Computed values

With PBEsol, we obtain for half-Heusler IrTiAs (remark: doubtful) a static dielectric constant of 26.

Calculations on Be2HgZnSe4 (Cm) with r2SCAN yield a static dielectric constant of 11.

Calculations on GeN (Pnnm) with r2SCAN+D3(BJ) yield a static dielectric constant of 10.

With r2SCAN, we obtain for NiCaF6 (R-3) (uniaxial [1-100] strain of +4.5%) a static dielectric constant of 6.

Calculations on LuBS3 (C2/m) with PBEsol yield a static dielectric constant of 14.

Calculations on PbGa2MgN4 (I-42m) (in the unit cell of MgGa2SnN4) with PBEsol (remark: doubtful) yield a static dielectric constant of 13.

With PBEsol, we obtain for YAgSe2 (P3m1) a static dielectric constant of 16.

With PBEsol, we obtain for Mg2GeSiP4 (I-4) (remark: doubtful) a static dielectric constant of 12.

Calculations on zinc-blende AlAs (+1% (111) biaxial strain) with r2SCAN yield a static dielectric constant of 10. As measured, unstrained AlAs (zincblende, F-43m) has a static permittivity of 10.06.

Calculations on YSF (Pnma) with PBEsol yield a static dielectric constant of 12.

Calculations on TiZnN2 (I-42d) with PBEsol yield a static dielectric constant of 15.

With r2SCAN, we obtain for Al3ScN4 (Pm) a static dielectric constant of 10. As measured, Al0.75Sc0.25N (wurtzite, P63mc) has a static permittivity of 12.5 (film, along c, impedance spectroscopy).